formula & symmetry & case & lab value & functional & theoretical band gap [eV] \\
\hline
W2Mo3S10 & Cm, #8 & 2D form, layer count 1 & Mo0.6W0.4S2 (alloy, P63/mmc): optical gap 1.83 eV (film, 5.2 nm, A exciton peak in optical transmission) & HSE06+D3(BJ) & 2.23 \\
Zn2In3 & - & (100)-oriented film, ca. 11 Å thick, outermost indium exchanged for gallium & - & optB86b-vdW & 0.00 \\
rubidium polyphosphate (RbPO3) & P2_1/c, #14 & (001) facet, 12.0 Å slab & - & HSE06 hybrid DFT & 6.46 \\
CeNiAl3Si & Cm, #8 & - & - & HSE06 hybrid DFT & 0.00 \\
WGe2 & I4/mmm & (101) surface, 9.2 Å film & - & HSE06 hybrid DFT & 0.00 \\
Zr2Pt2Ga(100) & C2/c, #15 & 4.4 Å slab & - & HSE06 hybrid DFT & 0.00 \\
LaAgZn2(001) & Pnma, #62 & 5.1 Å slab & - & HSE06 hybrid DFT & 0.00 \\
MoRu3Ni2(010) & Amm2, #38 & 5.3 Å slab & - & GGA-PBEsol & 0.00 \\
BiMnO3 & Pnma & (001) surface, 10.8 Å film & bulk BiMnO3 (monoclinic distorted perovskite, C2/c): band gap 0.9 eV (powder, soft X-ray emission and absorption) & HSE06 hybrid DFT & 1.61 \\
BaAlSnH & P3m1, #156 & - & - & GGA-PBEsol & 0.70 \\
Ir4PtAl5 & P4/mmm & - & - & r2SCAN meta-GGA & 0.00 \\
SiC3O8 & C2 & - & - & r2SCAN meta-GGA & 7.72 \\
LiInF3 & - & (001)-oriented film, ~13 Å thick, indexed on the ordered crystal's axes & - & HISS+SOC & 0.00 \\
BaSr3Cd4Sb4Br4 & Pm, #6 & - & - & mTASK & 0.97 \\
Sr4AgPtPd6Al8 & I-42m, #121 & - & - & GGA-PBEsol & 0.00 \\
CeCoGe3 & I4mm & (100) surface, 10.6 Å film & bulk CeCoGe3 (I4mm): band gap 0 eV (a metal, no gap) & HSE06 hybrid DFT & 0.00 \\